{"compound": "3R-CaSi2", "space_group": "R-3m", "system": "Ni substituting for Si, under -1.2% of biaxial strain in the (0001) plane, 1 in 32", "method": "DFT-r2SCAN", "density of states within about 0.4 eV of the Fermi level [states/eV per atom]": 0.221}
{"compound": "Ti3Mo3Al11Ga", "space_group": "Cm", "system": "close pair", "method": "DFT-r2SCAN", "remark": "doubtful: the cells may differ in a second way, such as a distortion that only some of them made, so their differences needn't come from the stated change", "density of states within about 0.4 eV of the Fermi level [states/eV per atom]": 0.567}
{"compound": "ordered GaSb0.75As0.25", "space_group": "#215", "method": "WC", "density of states within about 0.4 eV of the Fermi level [states/eV per atom]": 0.039, "energy of mixing from GaSb and GaAs in the F-43m structure [meV/atom]": 19.40}
{"compound": "ThCr2Si2", "space_group": "#139", "system": "neutral native Cr interstitial (Cr_i), 25 atoms per supercell", "method": "DFT-PBEsol", "density of states within about 0.4 eV of the Fermi level [states/eV per atom]": 0.833, "spin polarisation near the Fermi level [%]": -0.22, "net spin moment of the cell [μB]": 0.733, "largest spin moment on one atom [μB]": 1.830}
{"compound": "fcc Pd", "system": "substitutional In (InPd), substituted fraction x = 1/27", "method": "DFT-PBEsol", "density of states within about 0.4 eV of the Fermi level [states/eV per atom]": 1.525}
{"compound": "Cu6GaSn", "space_group": "#187", "system": "neutral Cu-site vacancy (VCu) (site 2 of 2), 24 atoms per supercell", "method": "DFT-PBEsol", "density of states within about 0.4 eV of the Fermi level [states/eV per atom]": 0.323}
{"compound": "CoAgSi4", "space_group": "#166", "method": "DFT-PBE", "density of states within about 0.4 eV of the Fermi level [states/eV per atom]": 0.415}
{"compound": "Ca2Al3As3", "space_group": "#99", "method": "DFT-r2SCAN", "density of states within about 0.4 eV of the Fermi level [states/eV per atom]": 0.249}
{"compound": "TiPt3SSe7", "space_group": "#6", "system": "neutral Se-site vacancy (VSe) (site 6 of 7), 24 atoms per supercell", "method": "PBE+D3(BJ)", "density of states within about 0.4 eV of the Fermi level [states/eV per atom]": 0.320}
{"compound": "Ga3PAsSb", "space_group": "#156", "system": "neutral As-site vacancy (VAs), 24 atoms per supercell", "method": "DFT-PBEsol", "density of states within about 0.4 eV of the Fermi level [states/eV per atom]": 0.220}
{"compound": "ordered Cs0.5Rb0.5", "space_group": "#123", "system": "neutral Cs-site vacancy (VCs), 32 atoms per supercell", "method": "DFT-PBE", "density of states within about 0.4 eV of the Fermi level [states/eV per atom]": 1.030}
{"compound": "LaNiSi", "space_group": "I41md", "system": "neutral Si-on-Ni antisite, 30-atom cell", "method": "DFT-r2SCAN", "density of states within about 0.4 eV of the Fermi level [states/eV per atom]": 0.705}
{"compound": "AgSnSe2", "space_group": "#166", "system": "neutral B interstitial (B_i), 28 atoms per supercell", "method": "WC", "density of states within about 0.4 eV of the Fermi level [states/eV per atom]": 0.257}
{"compound": "Li2GaPTe", "space_group": "#123", "method": "PW91", "remark": "doubtful", "density of states within about 0.4 eV of the Fermi level [states/eV per atom]": 0.197}
{"compound": "Nb2W2Se5Te3", "space_group": "#156", "system": "neutral Te-site vacancy (VTe) (site 3 of 3), 36 atoms per supercell", "method": "rev-vdW-DF2", "density of states within about 0.4 eV of the Fermi level [states/eV per atom]": 0.458}
{"compound": "B2 TaMo", "system": "Ta-site Nb (NbTa), substituted fraction x = 1/16", "method": "DFT-PBEsol", "density of states within about 0.4 eV of the Fermi level [states/eV per atom]": 0.677}
{"compound": "Ba2FeNbO6", "space_group": "P4/mmm", "method": "r2SCAN+rVV10", "remark": "not the ground state", "density of states within about 0.4 eV of the Fermi level [states/eV per atom]": 0.135, "spin polarisation near the Fermi level [%]": -51.67, "largest spin moment on one atom [μB]": 3.824}
{"compound": "rock-salt TiN", "method": "DFT-PBE", "density of states within about 0.4 eV of the Fermi level [states/eV per atom]": 0.433}
{"compound": "PtSeTe", "space_group": "#156", "method": "MS2", "density of states within about 0.4 eV of the Fermi level [states/eV per atom]": 0.300}
{"compound": "MnBi", "space_group": "#194", "method": "DFT (LDA)", "density of states within about 0.4 eV of the Fermi level [states/eV per atom]": 0.909, "spin polarisation near the Fermi level [%]": -31.53, "largest spin moment on one atom [μB]": 2.972, "measured": "ordered moment = 3.9 μB (for Mn, at 5 K, by neutron diffraction, on a single crystal)"}
{"compound": "ordered NbSe1.5Te0.5", "space_group": "#156", "system": "Se-site Bi (BiSe) (site 3 of 3), 16.7% Bi doping", "method": "rev-vdW-DF2", "remark": "doubtful: the average over energy may be far from the value at the Fermi level itself, and can even change the other way", "density of states within about 0.4 eV of the Fermi level [states/eV per atom]": 0.723}
{"compound": "HfZrTi2Si8", "space_group": "Cm", "method": "DFT-PBE", "density of states within about 0.4 eV of the Fermi level [states/eV per atom]": 0.281}
{"compound": "ordered Hf0.5Ti0.5N", "space_group": "#129", "method": "revTPSS", "density of states within about 0.4 eV of the Fermi level [states/eV per atom]": 0.370}
{"compound": "Cd2SbAuTe5", "space_group": "P3m1", "system": "neutral Te-on-Au antisite, 36-atom cell", "method": "DFT (LDA)", "density of states within about 0.4 eV of the Fermi level [states/eV per atom]": 0.416}